With r2SCANh, we obtain for Ba5Nb4O15 (P-3m1) an E_f of -3.22 eV/atom.

With HSE06+D3, we obtain for huebnerite MnWO4 (remark: D3 may have made this false) an electronic contribution to the dielectric constant of 4.75. Experimentally, it has an electronic permittivity of 5.59 (monoclinic wolframite-type, single crystal, along a, 10 K, polarized infrared reflectivity).

With PBE+D3, we obtain for Cs2CO3 (P21/c) an E_f of -1.81 eV/atom. When Cs2CO3 (P21/c) is measured, the formation enthalpy is -1119 kJ/mol, or -1.933 eV/atom (298 K).

With HSE06 hybrid DFT, we obtain for Cr3Si-type Nb3Al a spin magnetic moment of Nb of 0.18 μ_B.

With r2SCAN0, we obtain for InPS4 (I-4) (at the r2SCAN geometry) a calculated smallest direct gap of 4.58 eV. Experiment gives it a band gap of 3.44 eV.

With r2SCAN meta-GGA, we obtain for LiOH (P4/nmm) a lattice parameter a of 3.518 Å. In experiments on it, a = 3.557, c = 4.349 Å (tetragonal).

With DFT (PBEsol), we obtain for CoS2 (Pa-3) a mean atomic volume of 13.1 Å3/atom. Experiment gives it a volume of 14.16 Å³/atom (295 K, diffraction).

Calculations on YAG (Y3Al5O12) with r2SCAN+D3 yield a mean atomic volume of 10.7 Å3/atom. Experimentally, it has a volume of 10.82 Å³/atom (296 K, diffraction).

With PBE0, we obtain for orthorhombic ZnGeN2 (Pna21) (on the r2SCAN structure) a calculated band-gap energy of 3.95 eV. Measurements on ZnGeN2 (Pna21) find a band gap of 3.3 eV (orthorhombic).

With HSEsol, we obtain for Ru3Sn7 (Im-3m) a lattice parameter a of 9.266 Å. As measured, it has a = 9.351 Å (Ir3Sn7 type (D8f)).

Calculations on Na2ZnGe2S6 (Cc) with HSE06+D3 yield an E_f of -0.84 eV/atom.

With vdW-DF3-opt2, we obtain for GdFeO3 (Pnma) a lattice parameter a of 5.645 Å, a lattice parameter b of 7.616 Å and a unit-cell parameter c of 5.307 Å. Experimentally, it has a = 5.578 Å (powder XRD, on the paper's own axes).

Calculations on PdTe2 (P-3m1) with LAK yield a mean atomic volume of 27.6 Å3/atom. In the lab, it shows a volume of 23.90 Å³/atom (113 K, diffraction).

With PBE0, we obtain for monoclinic NaNiO2 a lattice parameter a of 5.342 Å, a lattice parameter b of 2.805 Å, a unit-cell parameter c of 5.591 Å and a lattice parameter β of 110.96 degrees. In the lab, it shows a = 5.321, b = 2.844, c = 5.582 Å (powder diffraction, on the paper's own axes).

Calculations on full-Heusler Ru2MnGe with vdW-DF3-opt2 (remark: in its own antiferromagnetic order) yield a magnetic moment per atom of 0.00 Bohr magnetons per atom.

With r2SCAN0, we obtain for Cu2CdSiS4 (Pmn21) a mean atomic volume of 19.2 Å3/atom. Experimentally, Cu2CdSiS4 (Pmn21) has a volume of 19.24 Å³/atom (diffraction).

Calculations on Hf2SnC MAX phase with SCAN yield an E_f of -0.82 eV/atom.

Calculations on LiNO3 (R-3c) with optB88-vdW yield a mean atomic volume of 9.5 Å3/atom.

With rVV10, we obtain for L21 Ni2HfAl an E_f of -0.62 eV/atom. As measured, it has a formation enthalpy of -232.8 kJ/mol (high-temperature direct synthesis calorimetry).

Calculations on rock salt LaS with vdW-DF2 yield a TO phonon wavenumber at the Brillouin zone centre of 232 1/cm.

With r2SCAN meta-GGA, we obtain for delafossite CuFeO2 (remark: the highest polar mode's) a TO phonon wavenumber at the Brillouin zone centre of 616 1/cm.

Calculations on B2 CsBr with PBE+D3 yield a calculated smallest direct gap of 4.48 eV. When it is measured, the band gap is 7.18 eV.

With r2SCAN+rVV10, we obtain for pyrophanite (MnTiO3) a spin magnetic moment of Mn of 4.03 μ_B. Experimentally, it has an ordered moment of 4.55 μB (trigonal, for Mn, 4.2 K).

Calculations on YNiC2 (Amm2) with HSE06+D3 yield a characteristic Debye temperature Θ of 643 K. Experimentally, YNiC2 (Cm) has a Debye temperature of 582 K (calorimetric, relaxation calorimetry).

Calculations on BiTeI (P3m1) with r2SCAN meta-GGA yield a mean atomic volume of 40.6 Å3/atom.

Calculations on L12 ScAl3 (Pm-3m) with rVV10 yield an effective isotropic shear modulus μ of 72.2 GPa, a Young's modulus (isotropic average) of 170 GPa, a polycrystalline Poisson's ratio ν of 0.180, a c11 of 182 GPa, a c12 of 41.7 GPa and a c13 of 41.7 GPa. Experimentally, it has a shear modulus of 68 GPa (L1_2, 298 K), a Young's modulus of 164.2 GPa (polycrystal, ultrasonic pulse echo) and a Poisson's ratio of 0.22 (L1_2, 298 K).

Calculations on zinc blende MgS with DFT (PBE) yield an E_f of -1.42 eV/atom. In the lab, MgS (Fm-3m) shows a formation enthalpy of -346 kJ/mol (298.15 K).

With r2SCAN meta-GGA, we obtain for villiaumite (NaF) an ε(0) of 4.7. When it is measured, the static permittivity is 5.1 (NaCl structure, 300 K, 500 Hz to 20 MHz).

Calculations on DyFeO3 orthoferrite with HSEsol yield a mean atomic volume of 10.9 Å3/atom. As measured, DyFeO3 (Pnma) has a volume of 11.31 Å³/atom (293 K, diffraction).

With r2SCAN meta-GGA, we obtain for livingstonite HgSb4S8 an atomization energy per atom of 2.90 eV/atom.

With LAK, we obtain for rock salt PdH a lattice parameter a of 4.188 Å. In experiments on it, a = 4.09 Å (powder, 77 K).

Calculations on Mo5Ge3 (P6_3/mcm) with vdW-DF-cx yield a mean atomic volume of 15.1 Å3/atom.